Calculated properties

At the LDA level, ZrSi₂O₆ [C222, no. 21] shows a volume of 16.7 Å^3/atom.
At the PET-OMat-S (machine-learned potential) level, ZnMg₃S₄ [C2/m, no. 12] (-2.4% isotropic strain within the (010) plane) shows a volume of 17.0 Å^3/atom.
According to r2SCAN+rVV10, Bi₂Ca₄O [I4/mmm, no. 139] has a volume of 26.1 Å^3/atom.
At the PET-OMat-S (machine-learned potential) level, Ni₂MnZr [Amm2, no. 38] shows a volume of 14.7 Å^3/atom.
At the revPBE+U+D3(BJ)-ATM level, ZnMg₃O₄ [R-3m, no. 166] shows a volume of 9.5 Å^3/atom.
According to EAM (force field), TiCo2Ni [P4/mmm] (+1.6% biaxial strain in the (100) plane) has a volume of 12.6 Å^3/atom.
At the MACE-MPA-0 (machine-learned potential) level, Co₂BaCN [Fmmm, no. 69] (-1.5% isotropic strain within the (001) plane) shows a volume of 16.8 Å^3/atom.
At the MEAM (force field) level, Fe4CoNi [Pm] shows a volume of 11.6 Å^3/atom.
According to PBEsol, Sn₈AuPd [C222, no. 21] has a volume of 24.2 Å^3/atom.
According to PBE, elemental silicon-II has a volume of 15.4 Å^3/atom. Measurements on Si (Fd-3m) find a volume of 20.02 Å³/atom (298 K, diffraction).
At the PBE+D3(BJ) level, HfZrSnSe6 [P3m1] (-1% biaxial strain in the (0001) plane) shows a volume of 24.4 Å^3/atom.
According to vdW-DF-cx, TaCo₃Li₂O₈ [R-3m, no. 166] has a volume of 9.7 Å^3/atom.
According to LDA, platinum disulphide [P-3m1, no. 164] (-1.5% uniaxial strain parallel to [11-20]) has a volume of 16.5 Å^3/atom. When unstrained PtS2 (P-3m1) is measured, the volume is 18.26 Å³/atom (diffraction).
At the PBE level, dimagnesium silicate [I4/mmm, no. 139] shows a volume of 9.4 Å^3/atom. When Mg2SiO4 (Pnma) is measured, the volume is 10.33 Å³/atom (298 K, diffraction).
According to PBEsol, FeZnTe2 [R3m] (remark: not the ground state) has a volume of 26.8 Å^3/atom.
According to PBEsol, VNbO4 [P-421m] (spins alternating (100) planes) has a volume of 10.8 Å^3/atom.
According to SevenNet-0 (machine-learned potential), SnGeSeS₃ [P1, no. 1] (-1% uniaxial strain parallel to [001]) has a volume of 28.7 Å^3/atom.
At the PBE level, SnMg₂SiN₄ [I-4, no. 82] (-1.6% uniaxial strain parallel to [001]) shows a volume of 12.4 Å^3/atom.
At the WC level, TaNbP2 [Imm2] (+1.5% uniaxial strain along [010]) shows a volume of 15.7 Å^3/atom.
At the PBE level, Nb₂Ta₂CN₃ [P4/mmm, no. 123] shows a volume of 10.9 Å^3/atom.
According to PET-OMAD-S (machine-learned potential), Al₂NiTa [I4/mmm, no. 139] (P = 3 GPa) (remark: doubtful: it relaxed to a cell whose proportions differ from the given one's by over 8%) has a volume of 14.4 Å^3/atom.
According to PET-OMAD-S (machine-learned potential), MoWN₂ [P3m1, no. 156] (+1.2% uniaxial strain parallel to [11-20]) has a volume of 10.0 Å^3/atom.
At the r2SCAN level, CdMgGeSiO₆ [R3, no. 146] (-1.5% isotropic strain within the (0001) plane) shows a volume of 9.9 Å^3/atom.
At the r2SCAN level, CuTh₂ [I4/mcm, no. 140] shows a volume of 25.5 Å^3/atom. As measured, it has a volume of 26.00 Å³/atom (diffraction).